We ran MACE-MPA-0+D3(BJ) (machine-learned potential) on tetragonal K2CdH2Br2 [P4/mmm] and found that its formation energy per atom is -0.96 eV/atom. When KI [Pm-3m] is calculated with DFT-LDA, the computed minimum direct energy gap is 3.485 eV. In experiments on KI (Fm-3m), the optical gap is 5.8 eV (lowest absorption peak). When trigonal Sr2SiMnO6 [P-3m1] is calculated with PBE0 (remark: not the ground state), the computed electronic band gap is 4.46 eV. We ran DFT (PBEsol) on rhombohedral Zr2Ti2VN5 [R-3m] (-1.6% (0001) biaxial strain) and found that its electronic DOS in a window of about ±0.2 eV centered on the Fermi energy is 0.428 states/eV per atom, its strain energy is 8.022 meV per atom and its avg. in-plane stress (+ = tension) is -8.154 GPa. We ran GW (G0W0 from PBEsol) on zinc-blende Si0.5Ge0.5 (biaxially strained by +3.6% in the (110) plane, cell otherwise fixed) and found that its computed electronic band gap is 0.83 eV. Experimentally, Si0.5Ge0.5 (alloy, amorphous) has an optical gap of 1.45 eV (film, hydrogenated a-Si,Ge:H, about 50 at.% Ge, glow discharge, Tauc plot). We ran DFT (PBEsol) on rhombohedral Zn2ScAl3O8 [R-3m] and found that its computed minimum direct energy gap is 3.572 eV. We ran r2SCAN+D3(BJ) on cubic Ge3N4 [I-43d] (remark: doubtful: it includes the strain energy of another functional's geometry) and found that its formation energy per atom is -0.17 eV/atom. Experimentally, Ge3N4 (phase not stated) has a formation enthalpy of -67 kJ/mol, or -0.099 eV/atom (298 K). We ran DFT-LDA on trigonal LiTiTe2 [P-3m1] and found that its electronic DOS in a window of about ±0.2 eV centered on the Fermi energy is 0.659 states/eV per atom, its mean carrier speed at the Fermi energy is 3.325 10⁵ m/s and its maximum spin magnetic moment on a single atom is 0.000 μ_B. When orthorhombic Ag8S [Immm] (Imm2 starting structure) is calculated with DFT-LDA, the electronic DOS in a window of about ±0.2 eV centered on the Fermi energy is 0.185 states/eV per atom and the ΔE (vs. Immm phase) is 0.000 meV per atom. We ran DFT (PBE) on trigonal SrMg2CdH8 [P-3m1] (remark: doubtful) and found that its theoretical density is 2.864 g/cc, its unit-cell edge length a is 5.204 Å and its unit-cell parameter c is 6.345 Å. We ran PBE0 on ZnHgI4 [P-4m2] and found that its computed electronic band gap is 3.17 eV. We ran DFT (PBE) on PdHfO3 [R-3] (+1% uniaxial strain along [0001]) and found that its electronic DOS in a window of about ±0.2 eV centered on the Fermi energy is 1.074 states/eV per atom, its strain energy is 0.457 meV per atom and its uniaxial normal stress (compression negative) is 1.149 GPa. When orthorhombic KScHf2O6 [Pmm2] is calculated with LAK, the cell volume per atom is 14.2 Å³ per atom. We ran PBE+D3(BJ) on trigonal ordered In0.5Ga0.5Se [P-3m1] (+2.4% (0001) biaxial strain) and found that its strain energy is 7.878 meV per atom and its avg. in-plane stress (+ = tension) is 1.851 GPa. We ran rVV10 on tetragonal ordered Mg0.5Cd0.5PbO2 [I4mm] (-0.8% (001) biaxial strain) (remark: doubtful: the gap is so narrow that the bands may be inverted) and found that its orientationally averaged effective hole mass (harmonic average) is 1.187 m_0. We ran DFT (PBEsol) on tetragonal Hg3S2Se [I-4m2] (remark: doubtful) and found that its elastic stiffness coefficient c44 is 21.57 GPa, its νH is 0.386, its longitudinal sound speed in the polycrystalline material is 3.128 km/s, its isotropic aggregate VS is 1.347 km/s and its Debye temperature (elastic) is 151.8 K. We ran r2SCAN+D3(BJ) on orthorhombic WMo2VS8 [Imm2] and found that its electronic DOS in a window of about ±0.4 eV centered on the Fermi energy is 0.242 states/eV per atom. We ran DFT (PBEsol) on rock-salt KF (ε_[001] = +2%, uniaxial) and found that its static dielectric constant ε0 is 6.4. Experiment gives unstrained KF (Fm-3m) a static permittivity of 5.5 (table mostly at 300 K). We ran r2SCAN meta-GGA on hexagonal BiBr3 [P6_3/m] and found that its cell volume per atom is 36.6 Å³ per atom. As measured, BiBr3 (C2/m) has a volume of 36.37 Å³/atom (diffraction). We ran DFT (PBE) on monoclinic Mg2C2O3Te3 [C2] and found that its mean first-shell distance at the Te site is 2.200 Å. When tetragonal Pt3Au5 [P4mm] is calculated with EAM (force field), the elastic stiffness coefficient c44 is 39.36 GPa. When perovskite KZnF3 [Pm-3m] (+2% uniaxial strain along [001]) is calculated with rSCAN, the electron effective mass is 0.46 m_0. We ran DFT (PBEsol) on tetragonal BiSb [P4/mmm] (initialized in the P4/mmm phase) (remark: doubtful) and found that its mean carrier speed at the Fermi energy is 13.09 10⁵ m/s. We ran DFT (PBEsol) on tetragonal Lu2ScAlO6 [I4/m] and found that its computed minimum direct energy gap is 3.584 eV. When CsCl-type CuPd is calculated with DFT (PBEsol) (remark: doubtful), the electronic DOS in a window of about ±0.2 eV centered on the Fermi energy is 0.713 states/eV per atom. When monoclinic Ge2SiN4 [Pm] (+2% (001) biaxial strain) is calculated with HSE06@PBE, the computed electronic band gap is 4.08 eV. When hexagonal HfTaNb2C4 [P-6m2] ([0001] axis strained by -2.25%, remaining dimensions unchanged) is calculated with DFT (PBEsol), the electronic DOS in a window of about ±0.2 eV centered on the Fermi energy is 0.313 states/eV per atom. We ran DFT (PBEsol) on Ag2PdSn [Pmmn] and found that its theoretical density is 10.66 g/cc, its average nearest-neighbor distance ⟨dNN⟩ is 2.793 Å, its unit-cell edge length a is 4.675 Å, its length of lattice vector b is 5.640 Å, its unit-cell parameter c is 5.207 Å and its average distance from the Pd site to its 12 nearest neighbors is 2.899 Å. We ran DFT (PBE) on trigonal Mo4Cr2CN [P-3m1] (remark: doubtful) and found that its formation energy per atom is 0.15 eV/atom. We ran DFT (PBE) on MgLa2P2Te [P-6m2] (remark: doubtful: the cell is unstable against strain in DFT) and found that its elastic stiffness coefficient c11 is 62.03 GPa, its elastic stiffness coefficient c12 is 32.93 GPa, its elastic stiffness coefficient c13 is 32.02 GPa, its elastic stiffness coefficient c33 is 86.19 GPa and its elastic stiffness coefficient c44 is -12.44 GPa. When B2 YRh [Pm-3m] (at a pressure of 8 GPa) is calculated with PW91 (remark: doubtful), the electronic DOS in a window of about ±0.2 eV centered on the Fermi energy is 0.519 states/eV per atom and the mean carrier speed at the Fermi energy is 4.901 10⁵ m/s. We ran PET-OMat-S (machine-learned potential) on GeF2 [Pnma] (remark: doubtful: it includes the strain energy of another functional's geometry) and found that its ΔE (vs. P212121 phase) is 12.90 meV per atom.